DFT results

When monoclinic LaBi₅O₉ (Cm) is calculated with r2SCAN+rVV10 and r2SCAN, the mean electronic permittivity is 5.90.
As measured, ZrO2 (P21/c) has a static permittivity of 25 (monoclinic). As measured, ZrO2 (phase not stated) has an electronic permittivity of 4.8 (refractive index squared). When monoclinic ZrO₂ is calculated with r²SCAN, the mean electronic permittivity is 4.90, the mean static permittivity is 19.8, the mean polar phonon is 84 meV and the mean phonon is 47 meV.
We ran r2SCAN+rVV10 and r2SCAN on tetragonal CdSiSb₂ (I-42d) and found that its mean electronic permittivity is 14.59.
We ran r2SCAN+rVV10 and r2SCAN on trigonal SnGe₂Se₃ (P3m1) and found that its mean electronic permittivity is 27.51.
When beta-AgGaO₂ is calculated with r²SCAN (remark: By 300 K the gap moves by over half of itself, which is too much for a theory of second order), the mean electronic permittivity is 4.80, the mean static permittivity is 10.2, the mean polar phonon is 48 meV and the mean phonon is 37 meV.
When monoclinic CaSc₂Se₄ (P2/m) is calculated with r²SCAN, the mean electronic permittivity is 6.90, the mean static permittivity is 15.9, the mean polar phonon is 35 meV and the mean phonon is 20 meV.
When trigonal ordered MoSe₁.₅S₀.₅ (P3m1) is calculated with r²SCAN, the mean electronic permittivity is 12.70, the mean static permittivity is 13.0, the mean polar phonon is 36 meV and the mean phonon is 28 meV.
Experiment gives TiO2 (P42/mnm) an electronic permittivity of 6.34 (average over crystal directions). Experiment gives TiO2 (phase not stated) a static permittivity of 96 (ceramic). When TiO₂-II is calculated with r²SCAN, the mean electronic permittivity is 6.70, the mean static permittivity is 56.4, the mean polar phonon is 95 meV and the mean phonon is 49 meV.
When BiSbTe3 (P2/m) is calculated with r2SCAN+rVV10 and r2SCAN, the mean electronic permittivity is 29.36.
We ran r²SCAN on monoclinic Lu₃BiO₃ (C2/m) and found that its mean electronic permittivity is 9.55.
We ran r²SCAN on cubic TaMnIrAl (F-43m) and found that its mean electronic permittivity is 24.05.
We ran r²SCAN on Ag2SiAs2 (I-42d) and found that its mean electronic permittivity is 14.00.